Computed values

formula & space group & case & functional & remark & result & expt. \\
\hline
NaIrF6 & R-3 & +3% uniaxial strain along [1-100] & DFT (r2SCAN) & - & uniaxial stress (tension positive) 0.281 GPa & - \\
TlNaAg$_{2}$Se$_{2}$ (thallium sodium silver selenide) & No. 164 & - & DFT (r2SCAN) & - & volume per atom 24.3 Å3/atom & - \\
FrCs2K3Br6 & C2/m & - & DFT (r2SCAN) & - & static ε$_{r}$ 5.2 & - \\
Mg5S4Se & R3m & - & HISS & - & calculated energy gap 4.24 eV & - \\
Ni2InSn & P-6m2 & - & hybrid DFT (HSE06) & - & calculated energy gap 0.00 eV & - \\
Ba$_{2}$CaTa$_{2}$O$_{8}$ (barium calcium tantalum oxide) & No. 166 & - & DFT (r2SCAN) & doubtful: the cell and its end members may not have kept one structure & excess enthalpy over a mechanical mixture of R$\bar{3}$m Ba$_{3}$Ta$_{2}$O$_{8}$ and R$\bar{3}$m Ca$_{3}$Ta$_{2}$O$_{8}$ 52.07 meV per atom & - \\
Cu-Rh-Al compound CuRh$_{3}$Al$_{4}$ & No. 229 & - & PET-OMat-S (machine-learned potential) & doubtful: the cell and its end members may not have kept one structure & excess enthalpy over a mechanical mixture of Pm$\bar{3}$m RhAl and Pm$\bar{3}$m CuAl 4.294 meV per atom & - \\
CrCdGaF$_{6}$ (chromium cadmium gallium fluoride) & No. 149 & - & r2SCAN+rVV10 & - & volume per atom 15.3 Å3/atom & - \\
CaSn$_{3}$Se$_{4}$ (calcium tin selenide) & No. 221 & - & DFT (PBEsol) & - & highest Gamma-point phonon wavenumber of the calculated cell 179.7 cm⁻¹ & - \\
Ba3Sb2O8 & R-3m & -2.4% biaxial strain in the (0001) plane & DFT (LDA) & - & volume per atom 16.1 Å3/atom & - \\
matlockite-type PbFBr & - & - & RS-DDH & - & calculated energy gap 4.07 eV & - \\
ScAlB$_{4}$ (scandium aluminum boride) & No. 191 & superlattice, 1/1 stacking & DFT (r2SCAN) & - & volume per atom 9.2 Å3/atom & - \\
HfZrSi$_{4}$C$_{6}$ & No. 8 & - & hybrid DFT (HSE06) & - & volume per atom 12.0 Å3/atom & - \\
LiNbO3-type MgSiO$_{3}$ & - & - & N12 & - & lowest optical-branch frequency at the BZ center (negative for an imaginary mode) 276.5 cm⁻¹; one-third of the trace of the high-frequency dielectric tensor 3.183; orientationally averaged refractive index in the long-wavelength limit 1.784; birefringence (n$_{e}$ − n$_{o}$) 0.006 & MgSiO3 (Pbca): electronic permittivity 2.66 (along c, 60 K, polarised infrared reflectance); MgSiO3 (clinoenstatite): refractive index 1.66 (at 589 nm, single value); MgSiO3 (enstatite, Pbca): size of the birefringence 0.009 (single crystal, at 589 nm, natural mineral, gamma minus alpha) \\
Pb$_{2}$SnSSe$_{2}$ & No. 164 & +2% biaxial strain parallel to (10$\bar{1}$0), zero out-of-plane strain & BEEF-vdW & - & ΔE vs. the undeformed cell 7.437 meV per atom; average in-plane stress (σ$_{xx}$ + σ$_{yy}$)/2 (tensile > 0) 1.980 GPa & - \\
HfTaNi$_{4}$Si$_{4}$ (hafnium tantalum nickel silicide) & No. 65 & under an applied pressure of 5 GPa & hybrid DFT (HSE06) & - & lowest optical-branch frequency at the BZ center (negative for an imaginary mode) 106.5 cm⁻¹ & - \\